Within r2SCAN meta-GGA, hexagonal STl2 [No. 194] is found to have a V/N of 31.7 Å^3/atom. In the lab, STl2 (R3) shows a volume of 28.91 Å³/atom (diffraction).

orthorhombic In2S2Se [No. 70] was studied in r2SCAN meta-GGA, where its V/N equals 24.1 Å^3/atom.

cubic MnNi3Si8 [No. 221] was studied in r2SCAN meta-GGA, where its V/N equals 13.0 Å^3/atom.

Within r2SCAN meta-GGA, cubic Al5Co24 [No. 217] is found to have a V/N of 11.3 Å^3/atom.

hexagonal C6KSiSrZn [No. 187] was studied in r2SCAN meta-GGA, where its V/N equals 15.8 Å^3/atom.

monoclinic N2Th [No. 15] was studied in r2SCAN meta-GGA, where its V/N equals 14.3 Å^3/atom.

Within r2SCAN+rVV10, Sn2Se3 [R-3m] is found to have a V/N of 27.0 Å^3/atom.

Within r2SCAN+rVV10, orthorhombic CdLu2Se4 [No. 62] is found to have a V/N of 26.7 Å^3/atom.

Within r2SCAN+rVV10, monoclinic Bi15NdOSbSe10 [No. 6] is found to have a V/N of 30.7 Å^3/atom.

Within r2SCAN+rVV10, VS2 [R-3m] is found to have a V/N of 23.4 Å^3/atom.

Within r2SCAN meta-GGA, cubic Ir2OTi4 [No. 227] is found to have a V/N of 14.0 Å^3/atom.

Within r2SCAN meta-GGA, monoclinic Au2InSc [No. 10] is found to have a V/N of 19.8 Å^3/atom. Measurements on Au2InSc (Fm-3m) find a volume of 18.73 Å³/atom (diffraction).

monoclinic Cs2Ir5O10 [No. 12] was studied in r2SCAN meta-GGA, where its V/N equals 17.4 Å^3/atom.

tetragonal Cs4Ge5Sn4 [No. 107] was studied in r2SCAN+rVV10, where its V/N equals 40.0 Å^3/atom.

Within r2SCAN+rVV10, tetragonal O2Ta2W3Zr2 [No. 139] is found to have a V/N of 14.6 Å^3/atom.

Within r2SCAN meta-GGA, orthorhombic Ir3O8Ru [No. 71] is found to have a V/N of 10.6 Å^3/atom.

rhombohedral Bi16Se3 [No. 166] was studied in r2SCAN+D4, where its V/N equals 34.4 Å^3/atom.

Within r2SCAN+rVV10, Cs3Ta6Sn2Sb4 [C2/m] is found to have a V/N of 29.4 Å^3/atom.

Within r2SCAN meta-GGA, orthorhombic B3Hf2 [No. 63] is found to have a V/N of 11.1 Å^3/atom.

Within HSEsol, pyrochlore Bi2O7Zr2 is found to have a V/N of 13.6 Å^3/atom.

Within r2SCANh, Ag15CuTa15NbO48 [R3] is found to have a V/N of 12.0 Å^3/atom.

triclinic F7HgSbTe [No. 2] was studied in r2SCAN+rVV10, where its V/N equals 16.4 Å^3/atom.

rhombohedral Bi3O6Y [No. 146] was studied in r2SCAN meta-GGA, where its V/N equals 17.1 Å^3/atom.

tetragonal CaO5Te2 [No. 133] was studied in r2SCAN meta-GGA, where its V/N equals 17.4 Å^3/atom. Experiment gives CaO5Te2 (P21/c) a volume of 16.87 Å³/atom (293 K, diffraction).

monoclinic Ba3Hf2NbO12Ta [No. 8] was studied in HSE06 hybrid DFT, where its V/N equals 14.5 Å^3/atom.

monoclinic KS9 [No. 15] was studied in r2SCAN+rVV10, where its V/N equals 27.3 Å^3/atom.

Within r2SCAN meta-GGA, Ca3Zn2Ge3 [Cmcm] is found to have a V/N of 21.5 Å^3/atom.

trigonal O6TeY2 [No. 150] was studied in HSE06 hybrid DFT, where its V/N equals 13.6 Å^3/atom. When O6TeY2 (P212121) is measured, the volume is 13.08 Å³/atom (293 K, diffraction).

trigonal Li23N23Zr12 [No. 157] was studied in r2SCAN meta-GGA, where its V/N equals 10.4 Å^3/atom.

triclinic Li9MgNa2O36SiV11 [No. 1] was studied in r2SCAN meta-GGA, where its V/N equals 12.1 Å^3/atom.

hexagonal Ga5Pt6Zn [No. 189] was studied in DFT (PBEsol), where its V/N equals 16.6 Å^3/atom.

tetragonal Au2CuO4 [No. 88] was studied in r2SCAN+U+rVV10, where its V/N equals 11.8 Å^3/atom.